Computed values

1. P [R-3m]: DD-r²SCANH computed band gap 4.6 eV [experiment: P (black phosphorus (orthorhombic), Cmce): band gap 0.33 eV (4.4 K, scanning tunneling spectroscopy)]
2. MgZn2O3 [P31m]: DFT-HSE06 computed band gap 3.3 eV [experiment: MgZn2O3 (alloy, P63mc): band gap 3.99 eV (film, optical transmission)]
3. hexagonal Ca1 Li1 P1 [P63/mmc, No. 194]: DFT-HSE06 computed band gap 2.0 eV
4. rhombohedral C1 Cd1 N2 [R-3m, No. 166], -1% biaxial strain in the (0001) plane: evGW0@r²SCAN computed band gap 4.2 eV
5. tetragonal C2 Eu1 [I4/mmm, No. 139], +3% biaxial strain in the (001) plane: PBEsol+U+SOC (remark: doubtful: the result may owe much to the strain of another method's geometry) computed band gap 0.0 eV
6. chalcopyrite MgSiN2 [I-42d]: GLLB-SC computed band gap 6.5 eV [experiment: MgSiN2 (Pna21): band gap 5.6 eV (X-ray emission and absorption)]
7. Ba2LaBiO6 [Fm-3m]: PBEsol+D3(BJ) computed band gap 2.5 eV [experiment: Ba2LaBiO6 (phase not stated): optical gap 1.77 eV (powder, square-root (indirect-type) extrapolation, diffuse reflectance)]
8. orthorhombic Ca1 Pd1 Zn1 [Imma, No. 74]: DFT-r2SCAN computed band gap 0.0 eV
9. orthorhombic Al1 Cu1 Mg1 [Imma, No. 74], at 20 GPa: DFT-HSE06 computed band gap 0.0 eV
10. GaSe [R-3m], on the lattice of GaS: HSE06+D3(BJ) computed band gap 1.5 eV [experiment: unstrained GaSe (ε): band gap 2.0 eV (298 K, direct)]
11. orthorhombic In2 S1 Te1 [Pmn21, No. 31]: AM05 computed band gap 0.6 eV
12. tetragonal La2 O2 P1 Sb1 Zn2 [P4mm, No. 99], +3% uniaxial strain along [100], other dimensions held: GAM (remark: doubtful: the gap is so narrow that the bands may be crossed or inverted) computed band gap 0.1 eV
13. trigonal Bi2 Cs1 K5 [P3m1, No. 156]: DFT-HSE06 computed band gap 0.4 eV
14. FeO [Cmc21], on the lattice of CoO: DFT-r2SCAN computed band gap 0.0 eV
15. monoclinic S3 Zr1 [P21/m, No. 11], -3.6% biaxial strain in the (001) plane, other dimensions held: HSE06+D3(BJ) computed band gap 1.4 eV [experiment: unstrained S3 Zr1 (P21/m): band gap 2.0 eV (roughly, at an unstated temperature)]
16. monoclinic Br2 O2 Sr2 Zn1 [C2/m, No. 12], -1% biaxial strain in the (100) plane: DFT-HSE06 computed band gap 5.1 eV